Computed values

BeTe (beryllium telluride) in P6_3mc, #186 | r²SCAN | volume 22.6 Å³/atom
Zr3TaN4 in R-3m | r²SCAN | volume 11.7 Å³/atom
AcP in P63/mmc | HSE | volume 31.6 Å³/atom
MoW8Lu15O48 in P1, #1 | r²SCAN | volume 11.9 Å³/atom
HfMgAc2Se6 in P2_1/c, #14 | r²SCAN+rVV10 | volume 26.6 Å³/atom
SrLa2W2ReN9 in P-1 | r²SCAN | volume 17.8 Å³/atom
TaSc2C2 in P-3m1, #164 | r²SCAN | volume 14.4 Å³/atom
Mg2Hg8SeS9 in P1 | r²SCAN+rVV10 | volume 22.2 Å³/atom
TiC2N4 in Pn-3m, #224 | r²SCAN | volume 26.0 Å³/atom
Na7AsS2 in I4/mmm, #139 | HSE06+D3 | volume 21.0 Å³/atom
Dy3SrSi4 in Pmmn, #59 | r²SCAN+rVV10 | volume 22.6 Å³/atom
Ba4Ti2O7(O2) in Pmma | r²SCAN+rVV10 | volume 14.6 Å³/atom
Ga3IrBa in Imma, #74 | r²SCAN | volume 22.2 Å³/atom
Sn4Zr3HfO12 in Pc, #7 | r²SCAN | volume 14.2 Å³/atom
MgInAlO4 in P4122 | r²SCAN | volume 10.8 Å³/atom
Ta6Ag2N5 in P-3m1, #164 | DFT-LDA | volume 11.9 Å³/atom
TcBiO5 in P-1, #2 | r²SCAN+rVV10 | volume 15.9 Å³/atom
Y2Ga3Al3B8O24 in P1, #1 | HSE | volume 9.3 Å³/atom
BeGaAlGeN4 in Pc | r²SCAN | volume 10.1 Å³/atom
IrCo5 in P-3m1, #164 | r²SCAN | volume 11.7 Å³/atom
V4TlSe4S4 in Cm, #8 | r²SCAN | volume 24.5 Å³/atom
Cd2Mg2Ba4SbAs3F4 in Cmm2, #35 | r²SCAN | volume 24.0 Å³/atom
M'-type lutetium tantalate | r²SCAN | volume 11.9 Å³/atom [expt.: volume = 11.92 Å³/atom (diffraction)]
Be2ZnCdS4 in Pc, #7 | r²SCAN+rVV10 | volume 17.8 Å³/atom
(CO2)(TeF6) in P2/m | r²SCAN+rVV10 | volume 13.8 Å³/atom
Ta3CN2 in P-62m, #189 | r²SCAN | volume 11.0 Å³/atom
Ni4CuSr6O15 in C2, #5 | r²SCAN | volume 12.4 Å³/atom
GeS2 in I-42d | HSE | volume 85.3 Å³/atom [expt.: GeS2 (P21/c): volume = 25.78 Å³/atom (diffraction)]
Sc3BiGe12Se18 in R-3, #148 | r²SCAN+rVV10 | volume 23.8 Å³/atom
NiCaSi in Pnma, #62 | r²SCAN | volume 16.9 Å³/atom
Na7Li in Fm-3m | r²SCAN | volume 35.6 Å³/atom
Rh2Ta in Pnma, #62 | r²SCAN | volume 15.1 Å³/atom